Calculated properties

CuRb₅Sb₂ [R3̄m] was studied in r²SCAN+rVV10, where its volume equals 39.0 Å³ per atom. GaPt₂Si₃ [R3m] was studied in r²SCAN, where its volume equals 16.2 Å³ per atom. Within r²SCAN, Sc2TaC2N [P-3m1] is found to have a volume of 11.6 Å³ per atom. Sn₃Ti [P4₂/mnm] was studied in PBEsol, where its volume equals 24.3 Å³ per atom. Zr4Co7Cu [R-3m] was studied in r²SCAN, where its volume equals 14.1 Å³ per atom. AgGe₄Lu₇O₂₀ [P1̄] was studied in r²SCAN, where its volume equals 13.3 Å³ per atom. Al₁₂Ga [P1̄] was studied in r²SCAN, where its volume equals 16.0 Å³ per atom. Within r²SCAN, orthorhombic bismuth metasilicate [Cmc2₁] is found to have a volume of 14.0 Å³ per atom. BOTi₂ [R3̄m] was studied in r²SCAN, where its volume equals 10.2 Å³ per atom. Within r²SCAN+D4, Te₅Ti [Cmcm] is found to have a volume of 32.3 Å³ per atom. Within HSE06, BSe [C2/m] is found to have a volume of 19.4 Å³ per atom. Within r²SCAN, In₃O₁₂Tl₃W [R3] is found to have a volume of 12.9 Å³ per atom. Within r²SCAN, B₄Ga₂Mo₂Ta [P4₂/mmc] is found to have a volume of 10.8 Å³ per atom. Ca24Mg7PtO32 [Fmmm] was studied in r²SCAN, where its volume equals 12.8 Å³ per atom. Within HSEsol, C49-titanium disilicide is found to have a volume of 13.7 Å³ per atom. Measurements on TiSi2 (Fddd) find a volume of 14.14 Å³/atom (diffraction). IrNi₃ [Pm3̄m] was studied in r²SCAN, where its volume equals 11.7 Å³ per atom. RuSi [P4/nmm] was studied in r²SCAN+rVV10, where its volume equals 13.1 Å³ per atom. Hf4GaC2 [Cmcm] was studied in r²SCAN, where its volume equals 15.7 Å³ per atom. ScTc2 [Fd-3m] was studied in r²SCAN, where its volume equals 16.8 Å³ per atom. Within r²SCAN, Ho6MgBi2 [P-62m] is found to have a volume of 29.1 Å³ per atom. Within r²SCAN, Sr2CaPtAsTe2 [P63/mmc] is found to have a volume of 29.4 Å³ per atom. Within r²SCAN, B₂C₂Ce [P4/mbm] is found to have a volume of 11.0 Å³ per atom. Experimentally, it has a volume of 11.22 Å³/atom (diffraction). Within r²SCAN, Al₂C₃N₆ [C2/m] is found to have a volume of 10.6 Å³ per atom. BMn₁₆Ni₄₇ [I4/mmm] was studied in r²SCAN, where its volume equals 11.1 Å³ per atom.